Calculated properties

Q: What does r2SCAN give for orthorhombic TaV2B (space group Cmcm, No. 63)?
A: The volume is 12 Å³ per atom.

Task: estimate the r2SCAN result for tetragonal CaIr2Al9 (space group I4_1/amd, No. 141).
Answer: volume 17 Å³ per atom

Q: What does r2SCAN give for monoclinic Ba2Pd6InSn (space group C2/m, No. 12)?
A: The volume is 24 Å³ per atom.

Task: estimate the r²SCAN+rVV10 result for monoclinic LaCeBr4 (space group P2/m, No. 10).
Answer: volume 33 Å³ per atom

Task: estimate the r2SCAN result for rhombohedral Sr3Ag2Al7 (space group R-3m, No. 166).
Answer: volume 22 Å³ per atom

Q: What does r2SCAN give for tetragonal Ba4MgIn3 (space group P4/mmm, No. 123)?
A: The volume is 40 Å³ per atom.

Task: estimate the r2SCAN result for triclinic ZrMn3 (space group P1, No. 1).
Answer: volume 16 Å³ per atom

Task: estimate the r2SCAN result for orthorhombic Sb2OSe2 (space group Cmc2_1, No. 36).
Answer: volume 24 Å³ per atom

Q: What does r2SCAN give for orthorhombic AgZrSnS4 (space group Imma, No. 74)?
A: The volume is 23 Å³ per atom.

Task: estimate the r2SCAN result for orthorhombic Pd3Bi2Sb (space group Cmcm, No. 63).
Answer: volume 22 Å³ per atom

Task: estimate the r2SCAN result for trigonal Y2MgS3 (space group P-3m1, No. 164).
Answer: volume 20 Å³ per atom

Q: What does r²SCAN+rVV10 give for monoclinic Fr2SnPo3 (space group C2/m, No. 12)?
A: The volume is 49 Å³ per atom.

Task: estimate the r2SCAN result for AgPbSeF (space group P4/nmm).
Answer: volume 20 Å³ per atom

Task: estimate the r2SCAN result for orthorhombic ScHfPt4Ge2 (space group Amm2, No. 38).
Answer: volume 17 Å³ per atom

Task: estimate the r²SCAN+rVV10 result for monoclinic SbTe5 (space group P2/m, No. 10).
Answer: volume 32 Å³ per atom

Task: estimate the r²SCAN+U result for Cu2VO3(AsO4) (space group Cm).
Answer: volume 12 Å³ per atom

Q: What does r2SCAN give for Zr2Ti4Ga3C3 (space group C2/c)?
A: The volume is 14 Å³ per atom.

Task: estimate the r²SCAN+rVV10 result for orthorhombic TiS3 (space group Cmcm, No. 63).
Answer: volume 19 Å³ per atom
As measured, TiS3 (P21/m) has a volume of 18.12 Å³/atom (293 K, diffraction).

Task: estimate the r2SCAN result for monoclinic Y2Rh (space group C2/m, No. 12).
Answer: volume 26 Å³ per atom

Q: What does r²SCAN+U give for NaCe(CO3)2 (space group Pmc21)?
A: The volume is 12 Å³ per atom.

Q: What does r2SCAN give for cubic Ba2TiIrO6 (space group Fm-3m, No. 225)?
A: The volume is 13 Å³ per atom.

Task: estimate the r²SCAN+rVV10 result for monoclinic Hf3Bi2Te2 (space group C2/m, No. 12).
Answer: volume 27 Å³ per atom

Q: What does r2SCAN give for tetragonal MnNi5S (space group P4/mmm, No. 123)?
A: The volume is 11 Å³ per atom.

Task: estimate the r2SCAN result for orthorhombic Nb8Ge (space group Fmmm, No. 69).
Answer: volume 18 Å³ per atom